Simulation summary

Within r²SCAN+rVV10, AuAgGa6 (R-3m) is found to have a DOS near E_F (about ±0.2 eV) of 0.333 states/eV per atom.
Within PBE+U, SrV2Nb2O9 (Aea2) is found to have a volume per atom of 14.7 Å³/atom.
Within r2SCAN meta-GGA, 2H-GaAs is found to have a Voigt–Reuss–Hill shear modulus of 46.73 GPa, a Young's modulus E in the Hill approximation of 115.5 GPa, an energy relative to zinc blende of 12.23 meV/atom, a Poisson's ratio from the Hill-averaged bulk and shear moduli of 0.235 and an empirically predicted hardness H_V of 7.056 GPa. Experimentally, GaAs (F-43m) has a Young's modulus of 116 GPa and a Knoop hardness of 7.5 GPa. Experimentally, GaAs (phase not stated) has a shear modulus of 46.6 GPa (isotropic average). Experimentally, GaAs (sphalerite, F-43m) has a Poisson's ratio of 0.29.
Within DFT (PBE), In2AsSb (R-3m) (-1% biaxial strain in the (10-10) plane) is found to have a volume per atom of 26.2 Å³/atom.
Within SevenNet-l3i5 (machine-learned potential), Cu4NH (P-43m) (on the lattice of Cu4NF) (remark: without LO-TO splitting) is found to have an ω_max(Γ) of 769 1/cm.
Within DFT (PBE), Ba3ZrTi2O9 (Cmm2) is found to have a theoretical band gap E_g of 2.12 eV.
As2SeTe2 (R-3m) was studied in PET-OMAD-S+D3(BJ) (machine-learned potential), where its volume per atom equals 24.1 Å³/atom.
Within DFT (PBE), Ti2AlC MAX phase (P63/mmc) (at 6 GPa) is found to have a (V − V_0)/V_0 of -3.935 %.
ZrPtGe (F-43m) was studied in GLLB-SC, where its theoretical direct band gap equals 2.093 eV.
Within PET-OMat-S (machine-learned potential), AgCuBr2 (P3m1) (+1.5% biaxial strain in the (0001) plane, other dimensions held) is found to have a strain energy per atom of 2.404 meV/atom and a mean in-plane stress (negative in compression) of 0.931 GPa.
Within r²SCAN+rVV10, Al2B2N3As (P3m1) is found to have a DOS near E_F (about ±0.2 eV) of 0.075 states/eV per atom.
Si3Ge3N8 (Pm) (+0.75% biaxial strain in the (010) plane) was studied in DFT (PBEsol), where its volume per atom equals 11.7 Å³/atom.